{"formula": "Ga5P2As3", "sg": "R3m", "xc": "DFT (PBE)", "theoretical minimum vertical band gap [eV]": 0.589, "expt.": "GaAs0.6P0.4 (alloy, F-43m): band gap = 1.91 eV (300 K)"}